DFT results

compound; symmetry; system; observed; method; remark; result
Ta2Nb2CN; P3m1; +1% biaxial strain in the (0001) plane; -; PBEsol; -; "average DOS within approximately ±0.2 eV of the Fermi level 0.384 states/eV per atom; strain energy E_s 4.034 meV/atom; direction-averaged in-plane stress σ_ip (positive for tension) 4.848 GPa"
CuSn2; Fm-3m; -; -; MS2; doubtful; "average DOS within approximately ±0.2 eV of the Fermi level 0.481 states/eV per atom; mean Fermi velocity ⟨v_F⟩ 10.89 10⁵ m/s"
monoclinic Ge₃Sn; C2/m, No. 12; -; -; HSE06; -; average DOS within approximately ±0.2 eV of the Fermi level 0.004 states/eV per atom
cubic BaSrCaFeO₆; F-43m, No. 216; -; -; r2SCAN+rVV10; -; "average DOS within approximately ±0.2 eV of the Fermi level 0.362 states/eV per atom; spin polarization near E_F -99.92 %; maximum local spin moment 2.448 μB"
monoclinic Ga₃Al₂N₄As; Cm, No. 8; -; -; AM05; -; average DOS within approximately ±0.2 eV of the Fermi level 0.041 states/eV per atom
tetragonal LiMgLaPd₂; I-4m2, No. 119; uniaxially strained by +1.6% along [100]; -; r²SCAN; -; "average DOS within approximately ±0.2 eV of the Fermi level 0.462 states/eV per atom; strain energy E_s 1.009 meV/atom; longitudinal stress in uniaxial tension (+) or compression (−) 1.016 GPa"
tetragonal NbIrAl₂; P4/mmm, No. 123; -; -; SCAN; -; "average DOS within approximately ±0.2 eV of the Fermi level 0.253 states/eV per atom; mean Fermi velocity ⟨v_F⟩ 7.024 10⁵ m/s"
tetragonal CaLa₂AlO; P4/mmm, No. 123; -; -; AM05; -; average DOS within approximately ±0.2 eV of the Fermi level 0.501 states/eV per atom
orthorhombic TiNbSi₂; Immm, No. 71; using the TiVSi₂ cell parameters; -; HSE06; -; "average DOS within approximately ±0.2 eV of the Fermi level 0.372 states/eV per atom; mean Fermi velocity ⟨v_F⟩ 6.795 10⁵ m/s"
rhombohedral Fe₂Ni₂Al; R-3m, No. 166; -; -; r2SCAN+rVV10; -; "average DOS within approximately ±0.2 eV of the Fermi level 0.793 states/eV per atom; spin polarization near E_F -61.71 %; maximum local spin moment 2.837 μB"
AlB2-type MgB₂; -; -; plasma energy 6.3 eV (in the basal plane, 295 K, ellipsometry and reflectivity), plasma energy 6.3 eV (roughly, along c, from the spectral weight below 1.7 eV, at room temperature, by ellipsometry and reflectivity, on a single crystal); r²SCAN; -; "average DOS within approximately ±0.2 eV of the Fermi level 0.218 states/eV per atom; mean Fermi velocity ⟨v_F⟩ 8.712 10⁵ m/s; ħω_p (directional average) 7.087 eV; ab-plane unscreened plasma frequency 7.250 eV; ħω_p,c 6.747 eV; (ρλ)_avg over directions 9.310 10⁻¹⁶ Ω m²"
Sc2CAs; P63/mmc; -; -; rev-vdW-DF2; -; average DOS within approximately ±0.2 eV of the Fermi level 0.254 states/eV per atom
tetragonal TiNbMoSi₅; P4/mmm, No. 123; using the TiNbMoAl₅ cell parameters; -; HSEsol; -; average DOS within approximately ±0.2 eV of the Fermi level 0.837 states/eV per atom
orthorhombic Sc₃GaO; Pmmm, No. 47; -; -; r²SCAN; -; "average DOS within approximately ±0.2 eV of the Fermi level 0.500 states/eV per atom; ħω_p (directional average) 3.337 eV; (ρλ)_avg over directions 17.96 10⁻¹⁶ Ω m²"
tetragonal ZrTiGe₂Sb₂; P4mm, No. 99; -; -; r²SCAN; -; "average DOS within approximately ±0.2 eV of the Fermi level 0.379 states/eV per atom; ħω_p (directional average) 4.071 eV; ab-plane unscreened plasma frequency 4.729 eV; (ρλ)_avg over directions 18.69 10⁻¹⁶ Ω m²; bulk resistivity × MFP, basal plane 13.97 10⁻¹⁶ Ω m²"
1T-VSe₂; -; -0.8% equibiaxial strain in (0001); -; LDA; -; "average DOS within approximately ±0.2 eV of the Fermi level 0.852 states/eV per atom; mean Fermi velocity ⟨v_F⟩ 2.786 10⁵ m/s; maximum local spin moment 0.000 μB"
PbGe2; P-3m1; -; -; PBEsol; -; "average DOS within approximately ±0.2 eV of the Fermi level 0.153 states/eV per atom; isotropic shear modulus μ (Hill approximation) 22.86 GPa; E_Hill 59.01 GPa; elastic stiffness c11 80.62 GPa; elastic stiffness c12 29.85 GPa; elastic stiffness c13 29.60 GPa"
tetragonal TiZr₄Zn₃; P4/mmm, No. 123; -; -; HSE06; -; average DOS within approximately ±0.2 eV of the Fermi level 0.596 states/eV per atom
HfTiMo6; Cmmm; -; -; r²SCAN; -; average DOS within approximately ±0.2 eV of the Fermi level 0.800 states/eV per atom
MoSi4C5; P3m1; -; -; r2SCAN+SOC; -; average DOS within approximately ±0.2 eV of the Fermi level 0.145 states/eV per atom
orthorhombic WN; Pnma, No. 62; -; -; HSE06; -; average DOS within approximately ±0.2 eV of the Fermi level 0.280 states/eV per atom
cubic HfZr₃C; Pm-3m, No. 221; -; -; HSE06; -; average DOS within approximately ±0.2 eV of the Fermi level 0.997 states/eV per atom
trigonal PbGe₇; P3m1, No. 156; -; -; PBEsol; -; "average DOS within approximately ±0.2 eV of the Fermi level 0.161 states/eV per atom; isotropic shear modulus μ (Hill approximation) 29.95 GPa; E_Hill 76.68 GPa; elastic stiffness c11 97.47 GPa; elastic stiffness c12 36.71 GPa; elastic stiffness c13 35.82 GPa"
hexagonal BaNiCu; P-6m2, No. 187; -; -; r2SCAN+rVV10; -; "average DOS within approximately ±0.2 eV of the Fermi level 0.600 states/eV per atom; mean Fermi velocity ⟨v_F⟩ 4.058 10⁵ m/s"
TiZrZn2; Fm-3m; -; -; revTPSS; -; average DOS within approximately ±0.2 eV of the Fermi level 0.323 states/eV per atom
tetragonal LaAg₂Ga₂; I4/mmm, No. 139; -; -; PBEsol; -; "average DOS within approximately ±0.2 eV of the Fermi level 0.562 states/eV per atom; isotropic shear modulus μ (Hill approximation) 33.44 GPa; E_Hill 89.02 GPa; elastic stiffness c11 137.9 GPa; elastic stiffness c12 44.71 GPa; elastic stiffness c13 77.10 GPa"
hexagonal Ni₃In₂Au; P6/mmm, No. 191; -; -; PBEsol; -; "average DOS within approximately ±0.2 eV of the Fermi level 0.805 states/eV per atom; isotropic shear modulus μ (Hill approximation) 46.23 GPa; E_Hill 123.8 GPa; elastic stiffness c11 204.2 GPa; elastic stiffness c12 124.9 GPa; elastic stiffness c13 69.31 GPa"
NaCl-type ScSe; -; -; -; MS2; -; "average DOS within approximately ±0.2 eV of the Fermi level 0.582 states/eV per atom; mean Fermi velocity ⟨v_F⟩ 6.892 10⁵ m/s"
rhombohedral PtNi; R-3m, No. 166; -0.5% equibiaxial strain in (11-20); unstrained Ni0.5Pt0.5 (alloy, Fm-3m): ordered moment 0.28 μB (for Ni, magnetic diffuse neutron scattering); LDA; -; "average DOS within approximately ±0.2 eV of the Fermi level 1.649 states/eV per atom; mean Fermi velocity ⟨v_F⟩ 3.114 10⁵ m/s; spin polarization near E_F -57.99 %; maximum local spin moment 0.726 μB; strain energy E_s 0.970 meV/atom; direction-averaged in-plane stress σ_ip (positive for tension) -2.301 GPa"
tetragonal Ag₂RhCu; P4mm, No. 99; using the Ir₂RhCu cell parameters; -; HSE06; -; "average DOS within approximately ±0.2 eV of the Fermi level 0.547 states/eV per atom; mean Fermi velocity ⟨v_F⟩ 5.330 10⁵ m/s"
tetragonal SrAgLiGe₂; I-4m2, No. 119; -; -; PBEsol; -; "average DOS within approximately ±0.2 eV of the Fermi level 0.335 states/eV per atom; isotropic shear modulus μ (Hill approximation) 36.96 GPa; E_Hill 91.01 GPa; elastic stiffness c11 103.0 GPa; elastic stiffness c12 22.39 GPa; elastic stiffness c13 39.51 GPa"
SrAuSb; P-6m2; -0.8% uniaxial strain along [11-20]; -; PBEsol; -; "average DOS within approximately ±0.2 eV of the Fermi level 0.210 states/eV per atom; strain energy E_s 0.628 meV/atom; longitudinal stress in uniaxial tension (+) or compression (−) -0.779 GPa"